| formula | symmetry | functional | remark | result | experiment |
|---|---|---|---|---|---|
| Mg8Hg3CdS12 | P1 | r2SCANh | - | calculated least direct gap 2.92 eV; calculated band gap with spin-orbit coupling 2.91 eV; density 3.80 g/cm³; energy above competing phases 29 meV/atom | - |
| CdAlAsS | R3m | HSE06 hybrid DFT | - | calculated least direct gap 2.19 eV | - |
| Zn3Mo2O9 | P21/m | HSE06 hybrid DFT | - | calculated least direct gap 4.87 eV; density 4.20 g/cm³; energy above competing phases -2 meV/atom | - |
| Al5As3Se3 | Pmm2 | HSE06 hybrid DFT | - | calculated least direct gap 2.07 eV | - |
| MgB12C2 | Imma | HSE06 hybrid DFT | - | calculated least direct gap 3.09 eV | - |
| SrBiVO5 | P-1 | DFT (PBEsol) | - | calculated least direct gap 2.94 eV | - |
| Rb5YO4 | Pmmn | HSE06 hybrid DFT | - | calculated least direct gap 3.11 eV; calculated band gap with spin-orbit coupling 3.11 eV | - |
| Ga4Al2O9 | P-3c1 | HSE06 hybrid DFT | - | calculated least direct gap 5.70 eV; calculated band gap with spin-orbit coupling 5.56 eV | - |
| Pr2Sn2O7 pyrochlore | - | HSE06 hybrid DFT | 4f levels left out | calculated least direct gap 4.46 eV; calculated band gap with spin-orbit coupling 4.45 eV | - |
| Sr4TmO(BO3)3 | Cm | HSE06 hybrid DFT | 4f levels left out | calculated least direct gap 5.90 eV | - |
| CaHgO2 | R-3m | HSE06+D3 | - | calculated least direct gap 4.21 eV; calculated band gap with spin-orbit coupling 3.71 eV; density 6.75 g/cm³; energy above competing phases -86 meV/atom | - |
| Na2NbI6 | R-3 | HSE06 hybrid DFT | - | calculated least direct gap 1.14 eV | - |
| Gd2Mo3O12 | P-421m | r2SCAN meta-GGA | - | calculated least direct gap 4.05 eV | - |
| Sn2SiO6 | C2/c | HSE06 hybrid DFT | - | calculated least direct gap 3.89 eV | - |
| Ag2MgSiTe4 | I-4 | HSE06 hybrid DFT | - | calculated least direct gap 1.77 eV | - |
| ternary skutterudite Co2Sn3Se3 | - | HSE06 hybrid DFT | - | calculated least direct gap 1.13 eV; calculated band gap with spin-orbit coupling 0.93 eV | - |
| Bi4GeSe7 | P-3m1 | HSE06 hybrid DFT | - | calculated least direct gap 0.86 eV; calculated band gap with spin-orbit coupling 0.22 eV | - |
| Al5Sb3Te3 | Pmm2 | r2SCAN+rVV10 | - | calculated least direct gap 1.19 eV | - |
| Sr2TmBiO6 | P21/c | HSE06 hybrid DFT | 4f levels left out | calculated least direct gap 4.00 eV; calculated band gap with spin-orbit coupling 3.80 eV | - |
| LiNiSnO4 | Imma | r2SCANh | - | calculated least direct gap 1.83 eV; density 5.43 g/cm³; energy above competing phases 42 meV/atom | - |
| Ag2BeSiTe4 | I-4 | HSE06 hybrid DFT | - | calculated least direct gap 1.85 eV; calculated band gap with spin-orbit coupling 1.50 eV | - |
| InSbS3 | Pnma | HSE06 hybrid DFT | - | calculated least direct gap 2.27 eV | - |
| Cu8SnS6 | Pmn21 | HSE06 hybrid DFT | - | calculated least direct gap 1.33 eV; calculated band gap with spin-orbit coupling 1.33 eV; density 5.12 g/cm³; energy above competing phases 61 meV/atom | - |
| Ag2GeS3 | Cmc21 | HSE06 hybrid DFT | - | calculated least direct gap 1.80 eV | smallest direct gap 2.13 eV (powder, UV-vis diffuse reflectance) |
| Ca(VO)2(PO4)2 | Fdd2 | HSE06 hybrid DFT | - | calculated least direct gap 3.41 eV; density 3.62 g/cm³; energy above competing phases -8 meV/atom | - |
| Y6MoO12 | R-3 | HSE06 hybrid DFT | - | calculated least direct gap 3.72 eV; calculated band gap with spin-orbit coupling 3.63 eV | - |
| ZnAlSbTe | Pmn21 | HSE06+D3 | - | calculated least direct gap 2.16 eV; calculated band gap with spin-orbit coupling 1.92 eV; density 5.10 g/cm³; energy above competing phases 12 meV/atom | - |
| Cs2SiB4O9 | C2 | HSE06 hybrid DFT | - | calculated least direct gap 6.45 eV; calculated band gap with spin-orbit coupling 6.45 eV | - |
| La2Zr2O7 | Fd-3m | HSE06 hybrid DFT | - | calculated least direct gap 5.59 eV | - |
| CuCdVO4 | Cmcm | HSE06 hybrid DFT | - | calculated least direct gap 2.43 eV; calculated band gap with spin-orbit coupling 2.33 eV | - |
| KMgBi | P4/nmm | HSE06 hybrid DFT | - | calculated least direct gap 1.05 eV | band gap 0.02 eV (single crystal, 5.2 K, scanning tunnelling spectroscopy) |
| CuAlTe2 | I-42d | HSE06 hybrid DFT | - | calculated least direct gap 2.27 eV; calculated band gap with spin-orbit coupling 2.04 eV | band gap 2.06 eV (approximate), band gap 2.06 eV (chalcopyrite, 300 K) |